Calculated properties

Pb2OsO6 (space group P21/c) was studied in DFT (r2SCAN), where its reflectance at 450 nm equals 29 %, its reflectance at 550 nm equals 34 %, its reflectance at 633 nm equals 39 % and its reflectance at 650 nm equals 39 %.
H₃O₃P (space group Pna2₁, orthorhombic) was studied in r2SCAN+rVV10 shifted to the HSE06 gap, where its n (E ∥ a, λ = 589 nm) equals 1.54, its RI at 589 nm (along b) equals 1.56 and its real part of the refractive index for E ∥ c at 589 nm equals 1.53.
BaO₃Ti (space group C2/c, monoclinic) was studied in DFT (r2SCAN), where its formation energy per atom equals -3.27 eV/atom. Experiment gives BaO3Ti (P4mm) a formation enthalpy of -1653 kJ/mol (298 K).
CaCl₆PbRb₂ (space group P2₁/c, monoclinic) was studied in DFT (r2SCAN), where its r2SCAN E_g w/o SOC equals 4.86 eV.
Within r2SCAN + spin-orbit coupling, Ca₂Ir₂Mn (space group Immm, orthorhombic) is found to have a magnetic anisotropy constant K of 5.23 MJ/m³ and a MAE of 3.4 meV per magnetic atom.
Within r2SCAN+rVV10, ClOPa (space group R3̄m, rhombohedral) is found to have a largest sphere-integrated spin magnetic moment of 0.82 Bohr magnetons.
Within GW (G₀W₀@r2SCAN), NiO₄Rh₂ (space group I4₁md, tetragonal) is found to have a calculated direct gap E_g^dir of 1.37 eV, a calculated E_gap with SO coupling of 1.32 eV, a Z_VBM of 0.69 and a CBM quasiparticle weight Z of 0.58.
Within DFT (r2SCAN), Ba3CaMg (space group Pm-3m) is found to have a formation energy per atom of 0.04 eV/atom.
Within DFT (r2SCAN), Rh2GeAs (space group P21/m) is found to have a distance between the nearest rhodium and arsenic atoms of 2.43 Å and a distance between the nearest rhodium and germanium atoms of 2.45 Å.
Within r2SCAN+rVV10, ClI₅Na₆ (space group C2/m, monoclinic) is found to have a distance between the nearest sodium and chlorine atoms of 2.94 Å and a distance between the nearest sodium and iodine atoms of 3.12 Å.
Within DFT (r2SCAN), Fe₆InLa₁₂ (space group Im3̄, cubic) is found to have an electron population outside the atomic regions per formula unit of 0.40.
Within DFT (r2SCAN), La2GaSbO7 (space group Imma) is found to have a m*_h,b of 3.3 m_0, an a-axis hole effective mass of 5.6 m_0 and a hole effective mass along the c axis of 14 m_0.
Within DFT (r2SCAN), F₆MgRu (space group R3̄, rhombohedral) is found to have a stiffness coefficient c11 of 57.4 GPa, a stiffness coefficient c12 of -8.5 GPa, a stiffness coefficient c13 of 27.1 GPa, a stiffness coefficient c33 of 92.5 GPa, a stiffness coefficient c44 of 47.0 GPa and a stiffness coefficient c14 of -21.5 GPa.
Within r2SCAN+U, Cr₂Ge₂O₇ (space group C2/m, monoclinic) is found to have an incompressibility of 175 GPa.
Within r2SCAN+rVV10, AlBa₂BiS₅ (space group Cmc2₁, orthorhombic) is found to have a formation energy per atom of -1.65 eV/atom.
Within r2SCAN+rVV10, La₆S₁₂U (space group R3̄, rhombohedral) is found to have a mean Bader effective charge Q_B of La of 1.94 e, a mean Bader effective charge Q_B of U of 2.21 e and a mean Bader effective charge Q_B of S of -1.16 e.
Within DFT (r2SCAN), FeS₄Zr₂ (space group Cm, monoclinic) is found to have an average Bader volume per Fe atom of 12.4 Å3, an average Bader volume per Zr atom of 12.8 Å3 and an average Bader volume per S atom of 25.4 Å3.
Within DFT (r2SCAN), CoPS (space group P2₁3, cubic) is found to have an energy offset between the first and second valence bands of 0.09 eV.
Within DFT (r2SCAN), In₁₁Mg₃ (space group Immm, orthorhombic) is found to have a resistivity × MFP, worst axis of 19.1 ×10⁻¹⁶ Ω m².
F₁₂HI₂K (space group I4/mcm, tetragonal) was studied in DFT (r2SCAN), where its V_zz(K) equals 1.26 ×10²¹ V/m², its asymmetry parameter η of the K EFG tensor equals 0.00, its abs(C_Q) for K equals 1.83 MHz, its highest-frequency K NQR line equals 0.917 MHz, its V_zz(H) equals 0.86 ×10²¹ V/m² and its asymmetry parameter η of the H EFG tensor equals 0.00.
Within r2SCAN+rVV10, Cl₄InK₂Na (space group P2/m, monoclinic) is found to have a density of states effective mass for electrons of 0.76 m_0, an effective density of states in the conduction band at 300 K of 1.7e+19 cm^-3, an energy separation between the two lowest conduction bands of 1.05 eV, a valence-band hole effective mass of 3.7 m_0, a density of states effective mass of holes of 4.1 m_0 and a N_v at 300 K of 2.1e+20 cm^-3.
InMg₃Ni₈ (space group R3m, rhombohedral) was studied in DFT (r2SCAN), where its net magnetization equals 0.19 Bohr magnetons per atom.
CuFe₂Ge₂ (space group Pmma, orthorhombic) was studied in DFT (r2SCAN) (remark: metallic, and in good metals electrons carry most of the heat), where its Pugh's ratio B/G equals 1.65, its longitudinal elastic wave velocity (v_l) equals 5.22 km s⁻¹, its transverse sound velocity equals 3.02 km s⁻¹, its average acoustic velocity equals 3.35 km s⁻¹, its θ_D equals 419 K and its minimum lattice thermal conductivity equals 1.1 W m⁻¹ K⁻¹. When it is measured, the Debye temperature is 385 K (orthorhombic Pmma, ceramic, calorimetric, low-temperature specific heat).
Ca2MgIr2In3 (space group Cm) was studied in DFT (r2SCAN), where its number of electrons in occupied 5d states per Ir atom equals 8.5, its occupied Ir 5d band center relative to the Fermi level equals -2.11 eV, its number of electrons in occupied 5s states per In atom equals 1.3, its occupied In 5s band center relative to the Fermi level equals -5.74 eV, its number of electrons in occupied 5p states per In atom equals 2.4 and its occupied In 5p band center relative to the Fermi level equals -2.76 eV.
Within r2SCAN+U, garnet-type Na₁.₅Li₁.₅FeF₆ is found to have an abs(C_Q) for Li of 0.028 MHz, a highest-frequency Li NQR line of 0.014 MHz, a V_zz(Fe) of -1.68 ×10²¹ V/m², an asymmetry parameter η of the Fe EFG tensor of 0.00, a V_zz(F) of 5.91 ×10²¹ V/m² and an asymmetry parameter η of the F EFG tensor of 0.13.
Within r2SCAN+rVV10, AsTe (space group I4/mmm, tetragonal) is found to have a density of states at the Fermi energy of 0.31 per eV per atom.
Within DFT (r2SCAN), Co₂In₃Sc₃Zn (space group P6̄, hexagonal) is found to have a number of electrons in occupied 5s states per In atom of 1.2, an occupied In 5s band center relative to the Fermi level of -5.96 eV, a number of electrons in occupied 5p states per In atom of 2.6 and an occupied In 5p band center relative to the Fermi level of -2.62 eV.
Ba₃CaO₉Sb₂ (space group P3̄m1, trigonal) was studied in DFT (r2SCAN), where its energy offset between the first and second valence bands equals 0.00 eV.
Within hybrid DFT (HSE06), Ag3In(PO4)2 (space group C2/m) is found to have a calculated direct gap E_g^dir of 3.30 eV and a calculated E_gap with SO coupling of 2.96 eV.
Within DFT (r2SCAN), BiGe₂La₄ (space group I4̄2d, tetragonal) is found to have a resistivity × MFP, worst axis of 67.5 ×10⁻¹⁶ Ω m² and a spin polarisation of the current of 39 %.
Ca2PtZn (space group Amm2) was studied in DFT (r2SCAN), where its resistivity × MFP, worst axis equals 22.3 ×10⁻¹⁶ Ω m².
CaScPu2O8 (space group Pmmn) was studied in DFT (r2SCAN), where its N_v at 300 K equals 1.2e+21 cm^-3, its VB1–VB2 splitting in the spin channel of the VBM equals 0.00 eV and its energy distance to the opposite-spin VBM equals 0.92 eV.